| crystal | symmetry | case | method | V/N [A^3/atom] | lab value |
|---|---|---|---|---|---|
| rhombohedral Ga<sub>3</sub>PO<sub>7</sub> | R3m | - | SevenNet-0 (machine-learned potential) | 11.5 | volume 11.06 Å³/atom (293 K, diffraction) |
| tetragonal SnSr<sub>2</sub>O<sub>4</sub> | P4<sub>2</sub>/ncm | +1% [001] uniaxial strain | r2SCAN | 15.0 | - |
| rhombohedral AlGa<sub>6</sub>AsSb<sub>6</sub> | R3m | -1% (0001) biaxial strain | r2SCAN | 27.7 | - |
| orthorhombic CoLaH<sub>5</sub> | Immm | at a pressure of 8 GPa | r2SCAN | 8.1 | - |
| orthorhombic PdS<sub>2</sub> | Pnnm | +1.2% (100) biaxial strain | SevenNet-l3i5 (machine-learned potential) | 18.3 | unstrained PdS2 (Pbca): volume 18.99 Å³/atom (diffraction) |
| TaAg5 | C2/m | - | EAM (force field) | 17.3 | - |
| tetragonal NiLaAs<sub>2</sub> | P4/nmm | -1% (001) biaxial strain | r2SCAN | 20.3 | - |
| HfTaNb4B8 | C2/m | +1.5% biaxial strain in the (001) plane | PBEsol | 10.7 | - |
| tetragonal NiPt<sub>2</sub>Y | P4/mmm | - | r2SCAN | 16.3 | - |
| trigonal AlNi<sub>4</sub>Hf<sub>2</sub>Mg | P312 | - | PBEsol | 14.4 | - |
| tetragonal Cu<sub>3</sub>NiTi<sub>8</sub> | P4/mmm | - | PET-OMat-S (machine-learned potential) | 15.2 | - |
| cubic SnCuNi<sub>2</sub> | Fm-3m | -2% (111) biaxial strain | SG4 | 12.5 | unstrained SnCuNi2 (Fm-3m): volume 13.05 Å³/atom (diffraction) |
| Ag2SiSe3 | Cc | at 6 GPa | PET-MAD-S 1.6 (machine-learned potential) | 21.0 | - |
| orthorhombic Al<sub>2</sub>ScBP<sub>4</sub> | Imm2 | - | MACE-MPA-0 (machine-learned potential) | 18.9 | - |
| V5W2Cr | I4/mmm | at 3 GPa | PBEsol | 13.2 | - |
| trigonal MoW<sub>2</sub>SiC<sub>4</sub> | P3m1 | -3% (0001) biaxial strain | r2SCAN | 11.6 | - |
| monoclinic C<sub>2</sub>F<sub>4</sub> | P2<sub>1</sub>/c | at a pressure of 2 GPa | r2SCAN+D3(BJ) | 10.6 | - |
| orthorhombic Fe<sub>3</sub>Mn | Pmma | +3% [100] uniaxial strain | MEAM (force field) | 12.0 | - |
| triclinic CoFeBa<sub>6</sub>C<sub>8</sub> | P-1 | - | r2SCAN | 21.3 | - |
| monoclinic AgBr<sub>4</sub> | C2/m | - | rev-vdW-DF2 | 33.9 | - |
| rhombohedral BiBa<sub>2</sub>Br | R-3m | -3% (0001) biaxial strain | PBEsol | 40.7 | - |
| trigonal Y<sub>2</sub>O | P-3m1 | - | SCAN+rVV10 | 20.4 | - |
| orthorhombic GaYS<sub>3</sub> | Pnma | - | MACE-MPA-0+D3(BJ) (machine-learned potential) | 19.5 | - |
| hexagonal HfZr<sub>4</sub>SiN<sub>2</sub> | P-6m2 | -1.2% (0001) biaxial strain | r2SCAN+SOC | 16.4 | - |